DFT results

Q: What does r2SCAN meta-GGA give for Li2PbS4Si (I-42m)?
A: The V/N is 20.4 A^3/atom.

Task: estimate the r2SCAN meta-GGA result for O6Re2Sb (C2/c).
Answer: magnetization M 0.00 μB/atom

Task: estimate the r2SCAN meta-GGA result for Ag2Zn7 (Cmcm).
Answer: bulk elastic modulus 101 GPa

Task: estimate the r2SCAN meta-GGA result for defect chalcopyrite Ga2HgTe4.
Answer: electronic part of the relative permittivity at the r²SCAN level 10.01

Q: What does HSE06 hybrid DFT give for MgTiV(PO4)3 (R3c) (temperature: 300)?
A: The Γ_4ph/Γ_total of heat-carrying modes (300 K, BTE, HSE06) is 10.5 % and the mean free path above which phonons carry half of the heat at 300 K (Boltzmann transport, HSE06) is 36.6 nm.

Q: What does r2SCAN meta-GGA give for Hf3BN2 (Immm)?
A: The enthalpy of formation is -1.57 eV per atom.

Q: What does r2SCAN meta-GGA give for Ge3LiSbTe5 (R3m) (remark: with spin-orbit coupling)?
A: The energy above the convex hull of competing phases is 53 meV atom⁻¹.

Q: What does r2SCAN+U give for LiNi4O8 (C2/m)?
A: The G-modulus is 46 GPa and the Young modulus is 115 GPa.

Task: estimate the r2SCAN meta-GGA result for PdRuSr4 (C2/c).
Answer: root mean square Fermi velocity 3.29 10⁵ m/s, plasma frequency for light polarized along a 2.14 eV, b-axis plasma frequency 1.52 eV and ħω_p,c 2.94 eV

Task: estimate the HSE06 hybrid DFT result for BiCa2O6Sc (P2_1/c).
Answer: calculated E_gap 3.78 eV

Q: What does HSE06 hybrid DFT give for CaMnSi (P4/nmm) (remark: without scattering by spins, k-mesh untested)?
A: The lattice thermal conductivity along the a axis at 300 K from the Boltzmann transport equation with HSE06 is 9.73 W m⁻¹ K⁻¹, the HSE06-BTE κ_l ∥ b at 300 K is 9.73 W m⁻¹ K⁻¹, the c-axis lattice thermal conductivity at 300 K from the Boltzmann transport equation with HSE06 is 6.82 W m⁻¹ K⁻¹, the orientation-averaged phonon thermal conductivity at 300 K excluding phonon-isotope scattering (BTE with the HSE06 hybrid functional) is 8.96 W m⁻¹ K⁻¹ and the κ_ph at 300 K along the most thermally conductive direction, from the BTE at the HSE06 level is 9.73 W m⁻¹ K⁻¹.

Task: estimate the r2SCAN meta-GGA result for scheelite-type GeO4Zr.
Answer: m_e* 1.22 m_0

Task: estimate the r2SCAN+U result for Cr4Cu3O12Y (Im-3).
Answer: enthalpy of formation -1.98 eV per atom

Task: estimate the r2SCAN meta-GGA result for HoCrO3 (Pnma) (remark: 4f moments left out).
Answer: magnetization M 0.00 μB/atom

Q: What does r2SCAN meta-GGA give for β-Ba2O4Ti?
A: The enthalpy of formation is -3.30 eV per atom.
Measurements on it find a formation enthalpy of -2243 kJ/mol, or -3.321 eV per atom.

Q: What does linear response in r2SCAN give for IrGe (Pnma)?
A: The electron-phonon coupling constant λ (r2SCAN) is 0.83.
As measured, it has an electron–phonon coupling constant of 0.78 (polycrystal, by McMillan's formula, McMillan formula from measured Tc and calorimetric Debye temperature).